Simulation summary

formula; symmetry; case; method; remark; volume [Å3/atom]; experiment
InGa3P2As2; R3m; -; r²SCAN; -; 22.8; -
MoCoGe; Pnma; -; PET-OMat-S (machine-learned potential); -; 13.5; -
lonsdaleite Si; -; -2.4% isotropic strain within the (11-20) plane; PET-OMat-S (machine-learned potential); -; 19.7; unstrained Si (Fd-3m): volume 20.02 Å³/atom (298 K, diffraction)
Ti4AuAsO2; P-6m2; -; MACE-MPA-0 (machine-learned potential); doubtful: it relaxed to a cell whose proportions differ from the given one's by over 8%; 13.1; -
Ag3BiSe4; I-42m; -; GGA-PBEsol; -; 27.3; -
Cr2C; Fddd; -; GGA-PBEsol; -; 8.7; -
CdPbCl6; R-3; -; r²SCAN; -; 26.2; -
ε-FeSi; P213; +1.5% uniaxial strain along [110]; r²SCAN; -; 10.8; -
MgCr3VS8; R3m; -; PET-OMat-S (machine-learned potential); -; 18.8; -
α-W; -; -; MACE-MPA-0 (machine-learned potential); -; 16.0; volume 15.85 Å³/atom (diffraction)
CsUO3Br; P2_1/m; +2% strain applied along the [010] axis; r²SCAN; -; 24.6; -
IrCo2AgAl4; R-3m; -; HSE; doubtful: the cells may be in different spin or electronic states, so their differences needn't come from the stated change; 13.0; -
PbZn3S2Se2; Pmm2; -; r²SCAN; -; 24.4; -
TeSe3O; P1; +4.5% strain applied along the [010] axis; GGA-PBEsol; -; 24.7; -
BaSn2Te3; P-3m1; P3m1 chemical order, 33% hetero-pairs; PET-OMAD-S (machine-learned potential); -; 34.8; -
In13C2; R-3m; -; BEEF-vdW; -; 30.8; -
In3NbP2Cl2; Fmm2; -; r2SCAN+rVV10; -; 24.5; -
C11H8BrN3O; P-1; -; HSE06+D3; -; 10.9; volume 10.80 Å³/atom (173 K, diffraction)
MgNb2S4; Pnnm; -; r²SCAN; -; 18.0; -
NaSc2SbO6; R3; -; LDA; -; 11.7; -
Sn3Si; I-42d; -; r²SCAN; -; 24.7; -
MnO2; Pnnm; -; GGA-PBEsol; -; 9.0; MnO2 (P42/mnm): volume 9.30 Å³/atom (diffraction)
In3GaSb4Se4Te8; Pm; -; PET-OMAD-S+D3(BJ) (machine-learned potential); -; 26.7; -
CaNi4In2Sn; R-3m; -; HSE; -; 16.8; -
SrMgO4; C2; -; r²SCAN; -; 12.2; -
Pt3TiTeSe7; Cm; -; r2SCAN+D3(BJ); -; 22.6; -
Hf3Pt4; I4/mmm; -; r²SCAN; -; 18.0; -
Zn4S2SeTe; Pm; -1.6% isotropic strain within the (001) plane; r²SCAN; -; 22.1; -
Cd2SnSeTe2; Immm; -; GGA-PBEsol; -; 26.6; -
Rh6Pt; C2/m; +1.6% strain applied along the [010] axis; HSE; -; 13.8; -
Hf3Co6B3Si2Ge; Fmm2; -; r2SCAN+rVV10+SOC; -; 11.6; -
NbW2Mo4; C2/m; external pressure of 8 GPa; SOGGA; -; 15.2; -